[PBEsol] TiGeSi (space group Fdd2): density of states within about 0.2 eV of the Fermi level = 0.363 states/eV per atom, Drude plasma energy (mean over directions) = 4.995 eV, resistivity times mean free path, ρλ (mean over directions) = 13.07 10⁻¹⁶ Ω m²
[PBEsol] rhombohedral Y2B (space group R-3m), on the lattice of Y2C: density of states within about 0.2 eV of the Fermi level = 1.627 states/eV per atom, mean Fermi velocity = 2.078 10⁵ m/s, Drude plasma energy (mean over directions) = 3.300 eV, Drude plasma energy (in the basal plane) = 3.620 eV, Drude plasma energy (along c) = 2.541 eV, resistivity times mean free path, ρλ (mean over directions) = 10.87 10⁻¹⁶ Ω m²
[LDA] hexagonal TaVC2 (space group P-6m2), on the lattice of TaNbC2: density of states within about 0.2 eV of the Fermi level = 1.079 states/eV per atom, mean Fermi velocity = 2.524 10⁵ m/s, largest spin moment on one atom = 0.000 μB
[PBE] rock-salt tantalum(IV) carbide (space group Fm-3m), +1% biaxial strain in the (001) plane: density of states within about 0.2 eV of the Fermi level = 0.328 states/eV per atom, mean Fermi velocity = 9.281 10⁵ m/s, Drude plasma energy (mean over directions) = 8.069 eV, Drude plasma energy (in the basal plane) = 8.060 eV, Drude plasma energy (along c) = 8.087 eV, resistivity times mean free path, ρλ (mean over directions) = 7.114 10⁻¹⁶ Ω m²; vs experimental value: unstrained TaC (Fm-3m): plasma energy = 7.9 eV (fit to optical phase data)